KZn2(BO3)Cl2 (R32, No. 155) | r2SCAN+rVV10 | magnetization M: 0.00 μ_B/atom
Cr2ThO6 (C2/m, No. 12) | r²SCAN | magnetization M: 0.00 μ_B/atom
Na2MgSn (F-43m, No. 216) | r²SCAN | magnetization M: 0.00 μ_B/atom
Gd2MnFeC4 (Pmm2, No. 25) | r²SCAN (remark: the magnetic order is undecided) | magnetization M: 1.27 μ_B/atom
CaFe3O5 (Cmcm) | r²SCAN | magnetization M: 0.00 μ_B/atom
L21 AgAuZn2 | r²SCAN | magnetization M: 0.00 μ_B/atom
Fe2ZrO3F4 (Pmna, No. 53) | GGA-PBE | magnetization M: 0.00 μ_B/atom
TmNi3IrB4 (Pmn21, No. 31) | GGA-PBE (remark: 4f moments left out) | magnetization M: 0.00 μ_B/atom
half-Heusler MgCuSb (F-43m, No. 216) | GGA-PBE | magnetization M: 0.00 μ_B/atom
BeAs2 (I41/amd, No. 141) | r²SCAN | magnetization M: 0.00 μ_B/atom
CsHgBO3 (C2/c, No. 15) | r²SCAN | magnetization M: 0.00 μ_B/atom
CaMgCu2As2 (P21/m, No. 11) | r²SCAN | magnetization M: 0.00 μ_B/atom
Hf3Pt (Pm-3n) | r²SCAN | magnetization M: 0.00 μ_B/atom
TmMg3 (Pm-3m, No. 221) | GGA-PBE (remark: 4f moments left out) | magnetization M: 0.00 μ_B/atom
Y6NiGaGe (Immm) | r²SCAN | magnetization M: 0.00 μ_B/atom
Ba3ZnTa2O9 (Immm) | r2SCANh | magnetization M: 0.00 μ_B/atom
GdBO3 (P21, No. 4) | r2SCAN+rVV10 (remark: the magnetic order is undecided) | magnetization M: 1.40 μ_B/atom; vs measured: GdBO3 (C2/c): saturation moment per atom = 1.32 μB (powder, 2 K, magnetisation saturated in 9 T)
Na4Fe2O5 (C2/m, No. 12) | r²SCAN | magnetization M: 0.00 μ_B/atom
cubic double perovskite Sr2ScTaO6 | GGA-PBE | magnetization M: 0.00 μ_B/atom
TiGeBr6 (R3, No. 146) | HSE06+D3 | magnetization M: 0.00 μ_B/atom
TmOBr (P4/nmm, No. 129) | GGA-PBE (remark: 4f moments left out) | magnetization M: 0.00 μ_B/atom
LiYW2O8 (C2/c, No. 15) | HSE | magnetization M: 0.00 μ_B/atom
K2Lu2MnO5 (P3m1) | r²SCAN | magnetization M: 0.00 μ_B/atom
RaAlSiH (P3m1, No. 156) | r2SCANh | magnetization M: 0.00 μ_B/atom